Compound, Symmetry, Case, Functional, Cell volume per atom [A^3/atom], experiment
WSi2, P6222, no spin, DFT-r2SCAN, 13.4, WSi2 (I4/mmm): volume 13.48 Å³/atom (diffraction)
Zr2Fe, I4/mcm, no spin, DFT-r2SCAN, 18.6, Zr2Fe (I4/mcm): volume 19.01 Å³/atom (diffraction)
NiPdCu6Be, I4mm, -, DFT-r2SCAN, 11.3, -
CaWO4, I41/amd, -, r2SCAN0, 14.9, CaWO4 (I41/a): volume 13.03 Å³/atom (diffraction)
chalcopyrite AlCuS2, -, -, r2SCAN+rVV10, 18.1, volume 18.38 Å³/atom (diffraction)
orthorhombic Ta3CaON5, Ama2, -, DFT-HSE06, 12.3, -
Co3P, P4/nmm, -, DFT-r2SCAN, 11.1, -
tetragonal V5Ge3, I4/mcm, -, DFT-r2SCAN, 13.8, V5Ge3 (P63/mcm): volume 14.23 Å³/atom (diffraction)
rhombohedral Al2V4TiC3, R-3m, -, DFT-r2SCAN, 11.5, -
Li3Mg2Si5, P4/mmm, -, DFT-r2SCAN, 15.2, -
cubic Sn3As4, P-43m, -, DFT-HSE06, 28.0, -
rhombohedral VNa3OS3, R3m, -, r2SCAN+rVV10, 19.6, VNa3OS3 (Cmc21): volume 21.18 Å³/atom (diffraction)
Be2Si8C9, P-4m2, -, DFT-r2SCAN, 9.8, -
LiAl3, R-3m, -, DFT-PBEsol, 16.3, -
orthorhombic Pt7I2Br12, Cmce, -, DFT-r2SCAN, 32.2, -
tetragonal Bi8Ba7O24, P-4m2, -, DFT-r2SCAN, 16.5, -
TlCl3, Fddd, -, DFT-r2SCAN, 29.8, -
Gd3Y5O12, P1, -, DFT-r2SCAN, 15.2, -
orthorhombic SnIn2ZnN4, Cmc21, -, DFT-r2SCAN, 14.5, -
hexagonal TiF2, P63/mmc, -, optB86b-vdW, 11.6, TiF2 (Fm-3m): volume 11.42 Å³/atom (diffraction)
tetragonal FeCa8Ge, P4/nmm, -, DFT-r2SCAN, 36.5, -
cubic LiPo4Te3, Pm-3m, -, r2SCAN+rVV10, 33.2, -
cubic PtSiS, P213, -, r2SCANh, 16.2, -
tetragonal Ga3Fe2N5, I-4m2, -, DFT-r2SCAN, 11.3, -